Simulation summary

| crystal | space group | system | expt. | functional | remark | result |
|---|---|---|---|---|---|---|
| lithium lanthanum telluride (LiLaTe2) | R-3m, #166 | - | - | DFT-r2SCAN | - | volume 32.1 A^3/atom |
| Zn2Si2PSb3 | C2 | - | - | DFT-PBEsol | - | heat of formation -0.01 eV/atom |
| TaVWRu | P4mm | - | - | r2SCAN+D3(BJ) | - | volume 14.9 A^3/atom |
| AlB4N5 | R3m, #160 | (0001) biaxial strain, ε = +1% | - | DFT-HSE06 | - | theoretical lowest direct band-gap energy E_dir 5.659 eV |
| In2Pb3O5Se | P4/mmm, #123 | - | - | DFT-HSE06 | - | volume 17.2 A^3/atom |
| Ba-Sr-Ca compound Ba2SrCa | Cmm2, #35 | - | - | DFT-PBEsol | doubtful | electron-phonon coupling constant λ 0.260; conduction-electron mean free path at 300 K 8.392 nm |
| Sc-Ti compound ScTi | P-6m2, #187 | 1/1 SL | - | DFT-r2SCAN | - | ρλ figure of merit for c-axis transport 8.818 10⁻¹⁶ Ω m² |
| AlGa4N4As | I-4m2, #119 | at 20 GPa | - | DFT-r2SCAN | - | a-axis lattice constant 3.241 angstrom; c lattice constant 22.32 angstrom; ρ 6.186 g cm⁻³; mean distance to the closest neighbouring atom 1.937 angstrom; distance from gallium to the closest atom in its first coordination shell 1.918 angstrom; maximum first-shell bond length around gallium 1.921 angstrom |
| diyttrium dioxide sulfide | P-3m1, #164 | at the lattice parameters of Bi2O2S | unstrained Y2O2S (P-3m1): band gap 4.8 eV | DFT-HSE06 | - | theoretical E_gap 3.89 eV |
| C3BrN | P21/m | at 3 GPa | - | rVV10 | without LO-TO splitting | ω_max(Γ) 2238 cm^-1 |
| Ca2SeTe | R3m, #160 | - | - | DFT-HSE06 | - | theoretical lowest direct band-gap energy E_dir 3.376 eV |
| Ti5Cu | Cmmm | - | - | rev-vdW-DF2 | doubtful: it includes the strain energy of another functional's geometry | heat of formation 0.02 eV/atom |